{"formula": "Li2ZrN2", "sg": "No. 164", "xc": "DFT (PBEsol)", "static k value": 33.9}
{"formula": "Mg6CdZnS8", "sg": "No. 65", "xc": "DFT-LDA", "remark": "doubtful", "static k value": 19.8}
{"formula": "CdSbS2Br", "sg": "No. 12", "case": "uniaxial [100] strain of +1.5%", "xc": "DFT (r2SCAN)", "static k value": 34.5}
{"formula": "rutile HfO2", "xc": "DFT (PBE)", "static k value": 28.3, "measured": "HfO2 (phase not stated): static permittivity = 25 (298 K)"}
{"formula": "BN", "sg": "F-43m", "case": "+2% biaxial strain in the (001) plane", "xc": "DFT (PBE)", "static k value": 7.2, "measured": "unstrained BN (zincblende, F-43m): static permittivity = 7.1"}
{"formula": "Y2ScInN4", "sg": "No. 12", "case": "(100) plane strained biaxially by -1%", "xc": "DFT (PBE)", "static k value": 50.3}
{"formula": "4H-SiC", "case": "under biaxial strain of +2% in the (0001) plane, other dimensions fixed", "xc": "DFT (PBE)", "static k value": 10.7, "measured": "SiC (4H, P63mc): static permittivity = 10 (298 K, undoped)"}
{"formula": "spinel CdAl2O4", "case": "uniaxial [001] strain of +1.6%", "xc": "DFT (PBEsol)", "static k value": 9.5}
{"formula": "wurtzite ZnS", "sg": "P63mc", "case": "started as wurtzite", "xc": "DFT (PBE)", "static k value": 9.2, "measured": "ZnS (F-43m): static permittivity = 8.9 (300 K, oscillator fit to infrared reflectivity)"}
{"formula": "wurtzite AlSb", "case": "(0001) plane strained biaxially by -0.75%", "xc": "DFT (PBEsol)", "remark": "doubtful", "static k value": 12.9, "measured": "unstrained AlSb (zincblende, F-43m): static permittivity = 11"}
{"formula": "GeSiO4", "sg": "No. 3", "xc": "DFT (PBEsol)", "static k value": 5.5}
{"formula": "zinc blende ZnSe", "case": "under biaxial strain of -2.25% in the (110) plane, other dimensions fixed", "xc": "DFT (PBEsol)", "static k value": 9.7, "measured": "unstrained ZnSe (F-43m): static permittivity = 9.2 (300 K)"}
{"formula": "ilmenite-type ZnTiO3", "xc": "DFT (PBEsol)", "static k value": 25.4, "measured": "static permittivity = 21 (ceramic, at microwave frequency)"}
{"formula": "Ga7AlP8", "sg": "No. 115", "xc": "DFT (PBEsol)", "static k value": 12.4}
{"formula": "perovskite-type RbNbO3", "sg": "No. 38", "case": "+2.4% strain along [001], no Poisson relaxation", "xc": "DFT (PBEsol)", "static k value": 96.2, "measured": "unstrained RbNbO3 (Amm2): static permittivity = 76 (powder, 200 K, dielectric measurement)"}
{"formula": "LaAlO3", "sg": "I4/mcm", "case": "+2% biaxial strain in the (001) plane", "xc": "DFT (PBE)", "static k value": 36.1, "measured": "unstrained LaAlO3 (perovskite, R-3c): static permittivity = 23"}
{"formula": "YGa2Al3N6", "sg": "No. 156", "xc": "DFT (PBE)", "static k value": 11.3}
{"formula": "Sn2GeSiO8", "sg": "No. 10", "case": "(001) plane strained biaxially by -3%", "xc": "DFT (PBEsol)", "static k value": 12.6}
{"formula": "Ga3PAs2", "sg": "No. 119", "xc": "DFT (PBE)", "remark": "doubtful", "static k value": 16.9}
{"formula": "BiTeCl", "sg": "No. 186", "case": "under biaxial strain of +4.5% in the (0001) plane, other dimensions fixed", "xc": "PBE+D3(BJ)", "remark": "doubtful", "static k value": 28.2}
{"formula": "wurtzite GaN", "xc": "DFT (r2SCAN)", "static k value": 9.9, "measured": "static permittivity = 10 (wurtzite, average)"}
{"formula": "cubic perovskite KMgF3", "sg": "No. 221", "xc": "PBEsol+D3(BJ)", "static k value": 6.5, "measured": "static permittivity = 5.98"}
{"formula": "HfTiO4", "sg": "No. 18", "case": "applied [100]–[010] shear of +3%", "xc": "DFT (PBEsol)", "static k value": 59.3, "measured": "unstrained HfTiO4 (Pbcn): static permittivity = 33.3 (ceramic, quenched (high) form)"}
{"formula": "α-PtO2", "sg": "No. 164", "case": "(0001) plane strained biaxially by +3.6%", "xc": "PBE+D3(BJ)", "static k value": 12.8}